Within GAM, NiY2O4 (space group I4/mmm, No. 139) is found to have an average volume per atom of 12.4 Å³ per atom. Within PET-OMat-S (machine-learned potential), IrCaSr2S6 (space group P2_1/c, No. 14) is found to have an average volume per atom of 23.0 Å³ per atom. C13H10N4O5 (space group C2, No. 5) (biaxially strained by +3% in the (010) plane) was studied in PET-MAD-S 1.6+D3(BJ) (machine-learned potential), where its average volume per atom equals 10.1 Å³ per atom. Experimentally, unstrained C13H10N4O5 (C2) has a volume of 9.89 Å³/atom (120 K, diffraction). Within GFN1-xTB (tight binding), In5P4Sb (space group I-4m2, No. 119) (-1.5% strain applied along the [001] axis) is found to have an average volume per atom of 27.9 Å³ per atom. Within BEEF-vdW, FeCo2Si (space group Pm-3m, No. 221) is found to have an average volume per atom of 11.1 Å³ per atom. Within r2SCAN, CdHf4C3 (space group P6_3/mmc, No. 194) is found to have an average volume per atom of 15.0 Å³ per atom. HfSn4S8Se2 (space group C2/m) was studied in r2SCAN+D3(BJ), where its average volume per atom equals 23.7 Å³ per atom. GaInNi4Ti2 (space group P4/mmm, No. 123) was studied in MS1, where its average volume per atom equals 13.4 Å³ per atom. Within SevenNet-0 (machine-learned potential), TaZr5 (space group P-62m, No. 189) is found to have an average volume per atom of 22.5 Å³ per atom. ZnCu2SiTe4 (space group Aem2, No. 39) was studied in MACE-MPA-0 (machine-learned potential), where its average volume per atom equals 28.0 Å³ per atom. PbCaC2O6 (space group R-3, No. 148) was studied in SCAN, where its average volume per atom equals 13.4 Å³ per atom. NiSc (space group Pm-3m, No. 221) was studied in PBEsol, where its average volume per atom equals 15.2 Å³ per atom. In experiments on it, the volume is 15.94 Å³/atom (diffraction).